| compound | space group | case | method | remark | result | experiment |
|---|---|---|---|---|---|---|
| orthorhombic Zn$_{2}$La | Imma | +0.75% biaxial strain in the (010) plane | PET-MAD-S 1.6 (machine-learned potential) | - | average volume per atom 22.2 Å^3/atom | unstrained Zn2La (Imma): volume 23.00 Å³/atom (diffraction) |
| monoclinic Sc$_{2}$CaSiO$_{6}$ | Cc | on the lattice of CaAl2SiO6 | DFT-PBEsol | doubtful | conduction-band effective mass 2.83 m₀ | - |
| Sn3O | R32 | - | DFT-PBEsol | - | calculated energy gap 0.00 eV | - |
| SrSc2S3O | Cmc21 | - | hybrid DFT (HSE06) | - | maximum distance from Sr to its first-shell neighbors 3.108 Å | - |
| monoclinic Zn$_{5}$S$_{2}$Se$_{2}$Te | C2/m | - | SOGGA | - | density of electronic states g(E) within roughly 0.2 eV on either side of the Fermi level 0.107 states/eV per atom | - |
| tetragonal RuTiTa$_{6}$ | I4/mmm | - | DFT (r2SCAN) | - | density of electronic states g(E) within roughly 0.2 eV on either side of the Fermi level 0.978 states/eV per atom | - |
| rhombohedral SnCdPb$_{3}$Te$_{5}$ | R3m | +1.6% biaxial strain in the (0001) plane | hybrid DFT (HSE06) | - | calculated minimum vertical band gap 0.980 eV | - |
| cubic AcKCl$_{4}$ | Fd$\bar{3}$m | - | MACE-MPA-0 (machine-learned potential) | - | Voigt–Reuss–Hill shear modulus 11.67 GPa; modulus of elasticity (Hill average) 30.55 GPa; highest Gamma-point phonon wavenumber of the calculated cell 249.5 1/cm; ΔE relative to the P4/mmm configuration 44.88 meV atom⁻¹; VRH Poisson's ratio 0.309; aggregate compressional wave velocity V$_{P}$ 3.491 km s⁻¹ | - |
| triclinic CsBH$_{2}$F$_{2}$ | P1 | - | hybrid DFT (HSE06) | - | density 2.798 g/cm3; ⟨d$_{NN}$⟩ 1.608 Å; lattice parameter along the a axis 5.174 Å; lattice parameter b 5.572 Å; unit-cell edge length c 7.585 Å | - |
| hexagonal Mo$_{3}$WS$_{2}$Se$_{6}$ | P$\bar{6}$m2 | - | r2SCAN+D3(BJ) | - | formation energy per atom -0.79 eV per atom | - |
| orthorhombic HfTi$_{3}$C$_{3}$ | Cmcm | - | DFT (r2SCAN) | - | formation energy per atom -0.93 eV per atom | - |
| CaSnS2 | P4/nmm | started as P21/m | DFT-PBEsol | - | elastic constant C$_{33}$ 134.0 GPa; elastic constant C$_{44}$ 17.39 GPa; VRH Poisson's ratio 0.274; aggregate compressional wave velocity V$_{P}$ 5.082 km s⁻¹; polycrystalline shear wave velocity 2.837 km s⁻¹; θ$_{D}$^el 329.3 K | - |
| hexagonal PbRhSc$_{3}$Y$_{3}$Si | P$\bar{6}$ | -2.4% biaxial strain in the (0001) plane | DFT-PBEsol | - | average volume per atom 22.7 Å^3/atom | - |
| Ru2Cu7Al3 | I-4m2 | +3% biaxial strain in the (001) plane, other dimensions held | BEEF-vdW | - | density of electronic states g(E) within roughly 0.4 eV on either side of the Fermi level 0.467 states/eV per atom; spin polarization around the Fermi energy -6.98 %; largest atomic spin magnetic moment 0.401 μ_B | - |
| Ce2Rh3Al | R-3m | on the lattice of La2Rh3Al | DFT (r2SCAN) | doubtful | elastic constant C$_{44}$ 17.33 GPa; VRH Poisson's ratio 0.303; aggregate compressional wave velocity V$_{P}$ 3.855 km s⁻¹; polycrystalline shear wave velocity 2.049 km s⁻¹; θ$_{D}$^el 254.7 K | - |
| hexagonal PtEu | P6$_{3}$/mmc | - | DFT (r2SCAN) | - | minimum optical phonon frequency ω$_{min}$ at the Γ point (imaginary modes negative) 81.15 1/cm | - |
| tetragonal Nb$_{4}$TiTaGe$_{4}$ | P4/m | +2.25% biaxial strain in the (110) plane | PET-MAD-S 1.6 (machine-learned potential) | - | average volume per atom 17.0 Å^3/atom | - |
| cubic Pd$_{2}$Si | Fm$\bar{3}$m | - | DFT-PBEsol | without LO-TO splitting | highest phonon wavenumber at q = 0 (without LO–TO splitting) 326 1/cm | - |
| tetragonal GaKSiS$_{4}$ | I$\bar{4}$ | - | SCAN | - | conduction-band effective mass 1.59 m₀ | - |
| LaRuFeSi2 | I-4m2 | - | hybrid DFT (HSE06) | - | calculated energy gap 0.00 eV | - |
| monoclinic C$_{18}$H$_{10}$Cl$_{2}$As$_{2}$O$_{4}$ | P2$_{1}$/c | - | r2SCAN+rVV10 | - | density of electronic states g(E) within roughly 0.4 eV on either side of the Fermi level 0.070 states/eV per atom | - |
| Pd4AuIn | C2/m | - | LAK | doubtful: it includes the strain energy of another functional's geometry | formation energy per atom -0.30 eV per atom | - |
| cubic PbCsCl$_{3}$ | Pm$\bar{3}$m | +1% uniaxial strain along [110] | DFT (r2SCAN) | - | calculated minimum vertical band gap 2.439 eV | - |
| tetragonal MoCoCaSrO$_{6}$ | P4/n | - | DFT (r2SCAN) | - | magnetic moment per atom 0.30 μB/atom | - |
| tetragonal Ga$_{4}$Fe$_{5}$Mn | P4/mmm | - | DFT-PBEsol | - | magnetic moment per atom 0.44 μB/atom | - |
| PtCo3 | Pm-3m | -1.6% biaxial strain in the (110) plane | DFT-PBEsol | - | density of electronic states g(E) within roughly 0.2 eV on either side of the Fermi level 1.202 states/eV per atom; avg. Fermi velocity v$_{F}$ 3.098 10⁵ m/s; spin polarization around the Fermi energy -61.42 %; largest atomic spin magnetic moment 1.706 μ_B; atomic orbital magnetic moment (most magnetic element) 0.068 μ_B; E(ε) − E(0) 9.633 meV atom⁻¹ | - |
| Zr4Pd5In | P4/mmm | -1% uniaxial strain along [110] | r2SCAN+D3(BJ) | - | average volume per atom 18.1 Å^3/atom | - |
| rhombohedral InLaS$_{2}$ | R$\bar{3}$m | at 1 GPa | DFT (r2SCAN) | - | average volume per atom 28.4 Å^3/atom | - |
| tetragonal Ag$_{8}$Ge | I4/mmm | on the lattice of Pd8Ge | PET-MAD-S 1.6 (machine-learned potential) | - | Voigt–Reuss–Hill shear modulus 57.10 GPa; modulus of elasticity (Hill average) 156.2 GPa; elastic constant C$_{11}$ 301.2 GPa; elastic constant C$_{12}$ 115.2 GPa; elastic constant C$_{13}$ 176.7 GPa; elastic constant C$_{33}$ 232.6 GPa | - |
| orthorhombic SnCoCuS$_{4}$ | Imma | - | DFT-PBEsol | - | bulk elastic modulus 99 GPa | - |
| cubic Pt$_{5}$O$_{8}$ | F$\bar{4}$3m | - | DFT (r2SCAN) | doubtful: the gap is so narrow that the bands may be inverted | hole eff. mass (directional harmonic avg.) 3.070 m₀ | - |
| hexagonal Ni$_{3}$CoSiGe | P$\bar{6}$m2 | - | PET-OMat-S (machine-learned potential) | - | formation energy per atom -0.34 eV per atom | - |